| formula | space group | theory | result | measured |
|---|---|---|---|---|
| sodium hexafluoroaluminate (Na3AlF6) | R3 | HSE06 | calculated lowest direct bandgap 9.31 eV | - |
| B1 Be1 Na1 O3 | Cc | r2SCAN+rVV10 | calculated lowest direct bandgap 4.67 eV | - |
| K2 Li2 Se4 Zr1 | C222 | HSE06 | calculated lowest direct bandgap 3.31 eV | - |
| NbO2Cl | P21/m | HSE06 | calculated lowest direct bandgap 4.12 eV | - |
| thallium hexafluorosilicate (Tl2SiF6) | Fm-3m | HSE06 | calculated lowest direct bandgap 6.12 eV | - |
| F8 Hf7 O10 | P21/m | HSE06 | calculated lowest direct bandgap 5.93 eV; calculated E_gap with SO coupling 5.80 eV; volumetric mass density 7.68 g/cm3; E_hull (compound itself excluded from the hull) 36 meV per atom | - |
| beta-SbO2 | C2/c | HSE06+D3 | calculated lowest direct bandgap 3.80 eV; volumetric mass density 6.87 g/cm3; E_hull (compound itself excluded from the hull) -94 meV per atom | SbO2 (cervantite, Pna21): density 6.64 g/cm³ (synthetic); SbO2 (Pna21): band gap 3.26 eV (powder, UV-vis absorption at room temperature) |
| Na1 Sb1 Sr1 | Pnma | r2SCAN+rVV10 | calculated lowest direct bandgap 1.54 eV | - |
| As1 Ge1 K1 | P63mc | HSE06 | calculated lowest direct bandgap 0.94 eV | - |
| Cu1 O1 Rb1 | Pnma | HSE06 | calculated lowest direct bandgap 2.42 eV | - |
| K2TlAs5S9 | P1 | r2SCAN+rVV10 | calculated lowest direct bandgap 1.85 eV | - |
| NaBP2O7 | Aem2 | HSE06 | calculated lowest direct bandgap 7.68 eV | - |
| RbAu3S2 | P-3m1 | r2SCAN+rVV10 | calculated lowest direct bandgap 2.20 eV | - |
| Ga1 H7 Sr2 | P42/m | HSE06 | calculated lowest direct bandgap 3.12 eV | - |
| Mg1 P2 Sr2 | Cmc21 | HSE06 | calculated lowest direct bandgap 2.21 eV | - |
| bismuth niobate (BiNbO4) | P2/c | HSE06 | calculated lowest direct bandgap 3.34 eV; volumetric mass density 7.70 g/cm3 | BiNbO4 (P-1): band gap 3.36 eV (powder, diffuse reflectance); BiNbO4 (phase not stated): density 7.297 g/cm³ (from XRD lattice parameters) |
| Mo1 Na1 Nb1 O6 | P21 | r2SCAN | calculated lowest direct bandgap 2.62 eV | - |
| B3 Br1 Li1 N3 | P-6 | HSE06 | calculated lowest direct bandgap 5.23 eV | - |
| Be(N3)Cl | P2/c | r2SCAN+rVV10 | calculated lowest direct bandgap 4.44 eV | - |
| As1 Na1 S2 | P21 | HSE06 | calculated lowest direct bandgap 2.22 eV | As1 Na1 S2 (P21/c): band gap 2.23 eV |
| M'-type yttrium tantalate | - | HSE06 | calculated lowest direct bandgap 6.10 eV; calculated E_gap with SO coupling 5.67 eV | optical gap 5.1 eV (at an unstated temperature, from absorption and luminescence, on a powder); YTaO4 (C2/c): band gap 5.0 eV (transmittance) |
| Cl1 Na3 S1 | R3c | HSE06 | calculated lowest direct bandgap 3.55 eV | - |
| CuAu-ordered GaAlAs2 | P-4m2 | r2SCAN+rVV10 | calculated lowest direct bandgap 1.57 eV | - |
| Ga1 Na1 O6 Se2 | Pnma | HSE06 | calculated lowest direct bandgap 5.05 eV | - |